Calculated properties

[r²SCAN] Fe7Co in R-3m: average volume per atom = 11.6 Å³/atom
[PET-OMat-S (machine-learned potential)] BaLaFeTaO6 in I-4, -1.6% uniaxial strain along [100]: average volume per atom = 13.6 Å³/atom
[r2SCAN+D3(BJ)-ATM] C6H4BClF3AsO2 in C2/c, #15: average volume per atom = 13.7 Å³/atom
[Stillinger-Weber (force field)] zinc sulfide in P3m1, #156, (11-20) biaxial strain, ε = -2.4%: average volume per atom = 19.4 Å³/atom; vs experiment: unstrained ZnS (4-layer polytype, P63mc): volume = 19.81 Å³/atom (diffraction)
[PBEsol] NiFe2Se4 in C2/m, #12: average volume per atom = 15.5 Å³/atom
[HSE06] Ti4W5 in P-3m1: average volume per atom = 16.0 Å³/atom
[HSE06] V3Pt5 in P4/mmm, #123: average volume per atom = 14.1 Å³/atom
[r2SCAN+rVV10] Ti4InC2O in P-6m2: average volume per atom = 12.3 Å³/atom
[SevenNet-0 (machine-learned potential)] Ir7Cd in Fm-3m: average volume per atom = 15.1 Å³/atom
[HSE06] Mg3Lu4Al in P4/mmm, -1.2% biaxial strain in the (001) plane: average volume per atom = 24.8 Å³/atom
[PBEsol] Lu2NO in R-3m: average volume per atom = 12.7 Å³/atom
[SG4] CrCu2 in I4/mmm, #139 (remark: not the ground state; doubtful): average volume per atom = 11.3 Å³/atom